DFT results

SrPbF4 (R-3m), (11-20) surface, 6.2 Å film by HSE06@PBE -> E_vac − E_CBM 1.1 eV
AsGa4In2P5 (Cm) by DFT-PBEsol -> volume 22 Å³ per atom
AlAs5In4(010) slab (Cm), slab thickness = 6.5 Å by DFT (r2SCAN) -> computed band gap 0.7 eV
Tl5RbCl5Br (Pmmm), neutral Br-on-Cl antisite (site 1 of 3), 24-atom cell, from the pure elements by DFT-PBE -> E_form 0.2 eV
BiI6Sb (R3), ultrathin sheet, thickness of 2 layers by PBE+D3 -> computed band gap 2.2 eV
Ge2IrNi7Si6 (Pm) by DFT-PBE -> a-axis length 5.278 Å, lattice parameter b 3.397 Å, cell parameter along the c axis 11.53 Å
F6LiPt (R-3), neutral platinum-on-lithium antisite, 32-atom host supercell, chemical potentials taken from the elemental phases by PET-MAD-S 1.6 (machine-learned potential) -> E_form 3.1 eV
orthorhombic NiGe (Pnma), (100) surface, 5.3 Å film by DFT-PBEsol -> average nearest-neighbor distance 2.327 Å, film thickness (nucleus to nucleus) 4.723 Å, closest atom–atom distance 2.294 Å
AuInSb2(11-20) slab (R3m), slab thickness = 4.5 Å by DFT-PBE -> surface energy per unit area 0.3 J/m²
B2 rubidium bromide(110) slab, slab thickness = 14.4 Å by PBE+D3 -> valence band maximum below the vacuum level 5.3 eV
Co3PdSi4 (R3) by MACE-MPA-0 (machine-learned potential) -> volume 12 Å³ per atom
Sn2SSe3 (P2/m), Br substituting for S, 1 in 4 by PBE+D3(BJ) -> energy of substitution -0.4 eV
N5Ti2VZr2(010) slab (Imm2), slab thickness = 6.5 Å by DFT-PBEsol -> total magnetic moment per atom 0.0 μB/atom
BeGeS3 (R3m), B substituting for Ge, 1 in 7 by DFT (LDA) -> computed maximum bandgap in the neighbourhood of the Fermi energy 0.531 eV, computed highest occupied to lowest unoccupied eigenvalue gap 0.000 eV
CCrN2Nb2(001) slab (Immm), slab thickness = 18.4 Å by DFT-PBE -> near-Fermi-level density of states (DOS, window half-width ≈ 0.2 eV) 0.450 states/eV per atom, spin polarisation in the vicinity of the Fermi level 10.75 %, largest local magnetic moment (spin contribution) 2.329 μB
Ge2NbSi2Ti(100) slab (C2), slab thickness = 8.6 Å by DFT-PBEsol -> near-Fermi-level density of states (DOS, window half-width ≈ 0.2 eV) 0.583 states/eV per atom
AlAsB2P2(11-20) slab (P3m1), slab thickness = 7.0 Å by DFT-PBE -> surface energy per unit area 0.9 J/m²
Mo4S3Se4Te (P3m1), neutral selenium-on-molybdenum antisite (site 3 of 4), 36-atom host supercell, chemical potentials taken from the elemental phases by DFT (LDA) (remark: doubtful: it includes the strain energy of another functional's geometry) -> E_form 5.0 eV
full-Heusler Co2GeMn by DFT-PBEsol -> near-Fermi-level density of states (DOS, window half-width ≈ 0.4 eV) 0.408 states/eV per atom, spin polarisation in the vicinity of the Fermi level 56.05 %, largest local magnetic moment (spin contribution) 2.908 μB; vs experimental value: ordered moment = 3.61 μB (for Mn, spin moment, neutron scattering)
zinc tin trioxide (R3c) by DFT-PBE -> a-axis length 5.350 Å, cell parameter along the c axis 14.22 Å; vs experimental value: a = 5.262, c = 14.003 Å (powder)
In2Ga2Te2SeS, sheet by hybrid DFT (HSE06) -> computed band gap 2.0 eV
AlGe2SbTe5 (P3m1), neutral aluminum-on-tellurium antisite (next to 3 Al and 3 Ge), 36-atom supercell by rev-vdW-DF2 -> mean radial displacement of the defect's first coordination shell (positive outward) -0.129 Å, maximum displacement of a host atom from its unrelaxed position 0.215 Å
hcp zirconium by TPSS -> near-Fermi-level density of states (DOS, window half-width ≈ 0.4 eV) 1.104 states/eV per atom
fluorite-type strontium dichloride, lutetium dopant on a strontium site, 1 in every 16 substituted by PET-OMat-S (machine-learned potential) -> energy of substitution 1.4 eV
AsGa6P2Sb3 (Pm), neutral gallium-site vacancy (site 1 of 6), 24-atom supercell by DFT (LDA) -> computed highest occupied to lowest unoccupied eigenvalue gap 0.000 eV
TaNbC2 (P-6m2), (11-20) surface, 9.1 Å film by DFT-PBEsol -> average nearest-neighbor distance 2.152 Å, film thickness (nucleus to nucleus) 7.460 Å, closest atom–atom distance 2.021 Å
β-tritin tetranitride(0001) slab (P63/m), slab thickness = 3.4 Å by DFT-PBE -> surface energy per unit area 0.8 J/m²
NiSiV (F-43m) by DFT-PBE -> largest local magnetic moment (spin contribution) 0.808 μB
alpha-sodium vanadium trioxide by WC (remark: doubtful: it includes the strain energy of another functional's geometry) -> E_f -2.3 eV atom⁻¹; vs experimental value: formation enthalpy = -1145.8 kJ/mol (298 K)
CHfN2Ti2 (Imm2), iron dopant on a titanium site (site 2 of 2), 1 in every 10 substituted by DFT-PBEsol -> energy of substitution 4.1 eV
antifluorite diiridium phosphide, cobalt dopant on an iridium site, 1 in every 16 substituted by DFT-PBE -> near-Fermi-level density of states (DOS, window half-width ≈ 0.4 eV) 0.373 states/eV per atom
Al2ILa2(11-20) slab (P63/mmc), slab thickness = 6.5 Å by r2SCAN+SOC (remark: doubtful: it includes the strain energy of another functional's geometry) -> surface energy per unit area 0.9 J/m²